Calculated properties

Crystal  Space group  Case  experimental value  Theory  Remark  Calculated minimum direct energy gap [eV]
PdSe  P42/mbc  on the r2SCAN structure  -  PBEsol-1/2  -  0.59
hexagonal yttrium monoaluminate  P6_3/mmc  -  -  SCAN  -  4.68
zircon-type thulium(III) phosphate  -  -  -  r2SCANh  4f levels left out  7.99
goslarite (ZnSO4·7H2O)  -  -  -  DFT (PBEsol)  -  4.90
SmBiW2O9  Pnma  -  -  BLYP  4f levels left out  3.04
Bi2Sr2O5  Pnma  based on the r2SCAN crystal structure  -  G0W0@r2SCAN  -  4.07
low-temperature argyrodite SnAg8Se6  -  -  optical gap = 0.83 eV (β', 295 K, absorption edge)  HSEsol  it relaxed far from the starting structure  0.72
zinc aluminate spinel  Fd-3m  based on the r2SCAN crystal structure  -  B3LYP  -  6.40
copper zinc tin selenide  I-42m  based on the r2SCAN crystal structure  Cu2ZnSnSe4 (tetragonal (kesterite or stannite), I-4): band gap = 0.95 eV (300 K, spectroscopic ellipsometry)  HSE06 with spin-orbit coupling  -  0.53
Zn2CaP2  P-3m1  based on the r2SCAN crystal structure  -  DD-RSH-CAM with spin-orbit coupling  -  2.13
cubic zirconium tungstate  P2_13  -  band gap = 4.0 eV (powder)  SCAN  -  4.25
wurtzite cadmium(II) selenide  -  structure relaxed with r2SCAN+rVV10  band gap = 1.8 eV (0 K)  G0W0@HSE06  -  2.05
sinoite (disilicon dinitride oxide)  -  -  -  SCAN  -  5.62
AgInTe2  I-42d  -  smallest direct gap = 1.12 eV (300 K, absorption)  hybrid DFT (HSE06)  -  1.01
PtAs2  Pa-3  -  -  r2SCAN0  -  2.25
caesium silver bismuth chloride double perovskite  -  structure relaxed with r2SCAN+rVV10  -  HSE06 with spin-orbit coupling  -  2.76